the (310) Sc5N4 surface (I4/m) was studied in DFT-r2SCAN, where its vacuum work function equals 2.41 eV.

Within strained cells' stresses (r2SCAN+rVV10), In2BeCd4Te8 (I-4m2) (temperature: 300, bands: hse06, carriers: electrons, doping: 19) is found to have a longitudinal elastic constant cl (input to AMSET) of 59 GPa.

Within DFT-r2SCAN, the (112) CoVP surface (Pnma) is found to have a vacuum work function of 4.49 eV.

monoclinic As2Se3 (P21/c) was studied in Boltzmann equation in r2SCAN+rVV10, where its relative coherence contribution to the lattice thermal conductivity at 300 K (BTE, r2SCAN) equals 4.42 %, its r2SCAN Boltzmann-transport lattice thermal conductivity anisotropy (highest/lowest direction) at 300 K equals 4.79, its lattice thermal conductivity along the least conductive direction at 300 K (BTE, r2SCAN) equals 0.69 W/(m K), its average phonon linewidth-to-frequency ratio at 300 K from the Boltzmann transport equation with r2SCAN equals 1.19 % and its isotropically averaged lattice contribution to the thermal conductivity at 300 K (vdW-corrected r2SCAN) equals 1.9 W/(m K). As measured, As2Se3 (phase not stated) has a thermal conductivity of 1.4 W/(m K) (298 K).

Within DFT-r2SCAN, AgSe2 (Pnnm) is found to have a density ρ of 6.25 g/cm^3, an energy above the convex hull of competing phases of -22 meV atom⁻¹, an energy of cohesion of 2.73 eV per atom and a density of states at the Fermi level of 0.44 per eV per atom.

Ga2SiTe (I-42d) was studied in DFT-HSE06, where its computed lowest direct bandgap equals 1.55 eV.

CuNiMnO4 (P4122) was studied in r2SCAN+U, where its formation energy equals -1.37 eV per atom.

Ag5YSr2S6 (C2/m) was studied in DFT-r2SCAN, where its formation energy equals -1.22 eV per atom.

Within DFT-r2SCAN, the (110) surface of K2HgSnSe4 (I-42m) (remark: may be polar) is found to have a surface energy σ of 0.70 J/m2.

Within DFT-PBEsol, HfScN (P3m1) is found to have a magnetic moment of 0.00 μ_B/atom.

Within r2SCAN, of the electrons alone, at long wavelengths, sinoite (disilicon dinitride oxide) is found to have a refr. index of 1.790 and a Δn of 0.104. Measurements on it find a refractive index of 1.74 (at 589 nm, least principal value).

Within DFT-r2SCAN, FeTa4Ge (P4/nbm) (without spin polarization) is found to have a volume per atom of 16.1 Å³ per atom.